Computed values

W incorporated on the Ni sublattice in L10 NiPt (P4/mmm, #123) (1 in 16) was studied in GGA-PBEsol, where its near-Fermi-level density of states (DOS, window half-width ≈ 0.4 eV) equals 1.428 states/eV per atom, its spin polarization near the Fermi level equals -30.96 %, its net μ_spin per cell equals 12.48 Bohr magnetons and its maximum site-projected spin moment equals 0.670 Bohr magnetons.
CuAu-I-type PtMn was studied in HSE (remark: doubtful: the run may have ended in a false, metastable or unconverged electronic or spin state), where its near-Fermi-level density of states (DOS, window half-width ≈ 0.4 eV) equals 0.283 states/eV per atom.
Au6AgSn8 (R-3, #148) was studied in GGA-PBEsol, where its cell volume per atom equals 23.4 Å³ per atom.
Within r²SCAN, P incorporated on the S sublattice (site 1 of 3) in TiPt4S3Se7 (P3m1, #156) (1 in 9) (remark: doubtful: it includes the strain energy of another functional's geometry) is found to have an energy of substitution of 0.49 eV.
A neutral Y interstitial in Y6Bi2Sb3Te (C2/m) (36-atom cell, from the pure elements) was studied in r2SCAN+D3(BJ)-ATM (remark: doubtful: it includes the strain energy of another functional's geometry), where its E_f equals 4.06 eV.
CrSb3Se4S4 (C2/m, #12) was studied in r2SCAN+rVV10, where its near-Fermi-level density of states (DOS, window half-width ≈ 0.4 eV) equals 0.283 states/eV per atom, its spin polarization near the Fermi level equals -3.44 %, its maximum site-projected spin moment equals 2.812 Bohr magnetons and its alloy formation enthalpy from the R-3m parent compounds CrSb3S8 and CrSb3Se8 equals 1.450 meV per atom.
BaIrP (Cmce) was studied in GGA-PBEsol, where its near-Fermi-level density of states (DOS, window half-width ≈ 0.4 eV) equals 0.456 states/eV per atom.
Within DD-r2SCANH, In substituting for Cu in beta-CuCNS (R3m) (1 in 8) is found to have a calculated largest spacing between adjacent energy levels near the Fermi level of 4.195 eV and a calculated E_LUMO − E_HOMO of 4.195 eV. Experimentally, undoped CuCNS (beta, hexagonal (rhombohedral), R3m) has a band gap of 3.6 eV (powder, UV-visible absorption).
A neutral As monovacancy (site 1 of 2) in La4BiAs2Te (P2/m, #10) (32-atom cell, from the pure elements) was studied in r²SCAN, where its E_f equals 4.57 eV.
Sb incorporated on the Mg sublattice in MgCuSnS4 (Imma, #74) (1 in 4) was studied in r2SCAN+SOC (remark: doubtful: it includes the strain energy of another functional's geometry), where its energy of substitution equals 0.98 eV.
Within HSEsol, LiMgBN2(100) (I-4m2, #119) (11.3 Å film) is found to have an E_vac − E_CBM of 1.95 eV.
AlAsO4 (P21, #4) was studied in SevenNet-l3i5 (machine-learned potential), where its cell volume per atom equals 17.4 Å³ per atom. Measurements on AlAsO4 (P3121) find a volume of 13.61 Å³/atom (173 K, diffraction).
Within HSE, Ag incorporated on the Cd sublattice in CdSnPSb (Cc, #9) (25% Ag) is found to have a calculated largest spacing between adjacent energy levels near the Fermi level of 0.356 eV and a calculated E_LUMO − E_HOMO of 0.000 eV.
Sc2Au2Zn3(100) (C2/m, #12) (13.2 Å film) was studied in r²SCAN, where its surface energy per unit area equals 1.38 J/m^2.
Within HSE, P incorporated on the O sublattice (next to 3 Zr) in PbZrO3 (P21/c, #14) (1 in 24) is found to have a calculated largest spacing between adjacent energy levels near the Fermi level of 1.360 eV, a calculated E_LUMO − E_HOMO of 1.325 eV, a net μ_spin per cell of 1 Bohr magnetons and a maximum site-projected spin moment of 0.409 Bohr magnetons.
Fe4Pd2Pt3 (Fmm2) was studied in r²SCAN, where its cell volume per atom equals 14.1 Å³ per atom.
A neutral B interstitial in Ca3Pd2 (R-3) (30-atom cell, Pd-rich) was studied in GGA-PBEsol, where its E_f equals 1.38 eV.
Ta4BiS7 (Cm, #8) (middle pair) was studied in r2SCAN+D3(BJ) (remark: doubtful: the reference from which the result counts may be unsound), where its defect pairing energy (negative when pairing is favourable) equals 0.097 eV.
Within GGA-PBEsol, a neutral Pd monovacancy (site 1 of 4) in MgFe2Pd9 (P4/mmm, #123) (48-atom cell) is found to have a near-Fermi-level density of states (DOS, window half-width ≈ 0.4 eV) of 0.855 states/eV per atom, a spin polarization near the Fermi level of -26.38 %, a net μ_spin per cell of 33.16 Bohr magnetons and a maximum site-projected spin moment of 3.263 Bohr magnetons.
Ta6W5Al(001) (Immm, #71) (13.6 Å film) was studied in PET-OMat-S (machine-learned potential), where its surface energy per unit area equals 2.93 J/m^2.
A neutral Te self-interstitial in Y6AlTe2 (P-62m, #189) (27-atom cell) was studied in HISS, where its near-Fermi-level density of states (DOS, window half-width ≈ 0.4 eV) equals 0.636 states/eV per atom.
A neutral Sn monovacancy (site 2 of 6) in Sn3Ge3Si (Imm2, #44) (28-atom cell) was studied in r²SCAN (remark: doubtful: a label or description may not fit the structure that was computed), where its average outward movement of the atoms coordinating the defect site equals -0.922 angstrom.
Within HSE, a neutral Te monovacancy in HfPTe (C2/m, #12) (30-atom cell, from the pure elements) (remark: doubtful: it includes the strain energy of another functional's geometry) is found to have an E_f of 2.49 eV.
Within GGA-PBEsol, Y substituting for Ta in Ta2N (P-31m) (1 in 18) is found to have a near-Fermi-level density of states (DOS, window half-width ≈ 0.4 eV) of 0.305 states/eV per atom.